Simulation summary

Compound; Space group; Method; Result; observed
VTa3Si4; Pmmm, No. 47; PET-OMat-S (machine-learned potential); ΔE_f -0.22 eV atom⁻¹; -
LiH2N; P-421m, No. 113; PBE+D3; atomic volume 7.0 A^3/atom; LiH2N (I-4): volume = 8.13 Å³/atom (diffraction)